Simulation summary

crystal  symmetry  case  expt.  method  result
Nb-Fe compound Nb8Fe  I4/mmm  -  -  r2SCAN meta-GGA  unit-cell edge length a 9.707 Å; lattice constant c 3.259 Å; crystallographic density Dx 8.644 g/cc; average nearest-neighbor distance 2.754 Å
Y4H11F  Cm  -  -  N12-SX  calculated energy band gap 0.9 eV
C4H12Br4FeAs  F-43m  at 3 GPa  -  DFT-LDA  net magnetic moment μ 0.2 μB/atom
Hf-Mn-Pt compound Hf2MnPt9  P4/mmm  spin-restricted  -  DFT (PBEsol)  unit-cell edge length a 3.933 Å; lattice constant c 11.84 Å; crystallographic density Dx 19.66 g/cc; average nearest-neighbor distance 2.753 Å
CuIn2AsSe2  I-4m2  -  -  DFT (PBEsol)  c44 31.53 GPa; Hill-averaged Poisson ratio 0.328; longitudinal wave velocity of the polycrystalline aggregate 3.993 km s⁻¹; polycrystalline transverse sound velocity 2.020 km s⁻¹; Debye temperature ΘD from the average sound velocity 229.3 K
HfSn2Te6  C2/m  -  -  MS-B86bl  calculated energy band gap 0.0 eV
Ta-Rh-Fe compound Ta4RhFe3  P4/mmm  [100], [001] shear strain component = +0.75%  -  CHGNet 0.3.0 (machine-learned potential)  elastic strain energy 0.042 meV/atom; shear stress σs 0.180 GPa
Sn4CGe3  P3m1  [0001], [1-100] shear strain component = +5.4%  -  r²SCAN-L  D(E) averaged from about 0.2 eV below to about 0.2 eV above EF 0.237 states/eV per atom
Pt-Ag-Ga compound PtAg3Ga4  R3  -  -  SevenNet-l3i5 (machine-learned potential)  c11 97.03 GPa; c12 97.68 GPa; c13 85.23 GPa; c33 122.8 GPa; c44 -0.52 GPa
Mn-Fe-Pd-Co compound MnFe2PdCo2  P4mm  -  -  HSE06 hybrid DFT  V/N 13 Å³/atom
Ba-Pt-Ag-Sn compound Ba2Pt3AgSn4  P-4m2  -  -  r²SCAN+D3(BJ)+SOC  D(E) averaged from about 0.2 eV below to about 0.2 eV above EF 0.457 states/eV per atom
MnSe (manganese selenide)  P-3m1  -2% (0001) biaxial strain  unstrained MnSe (P63mc): volume = 24.70 Å³/atom (diffraction)  rev-vdW-DF2  V/N 22 Å³/atom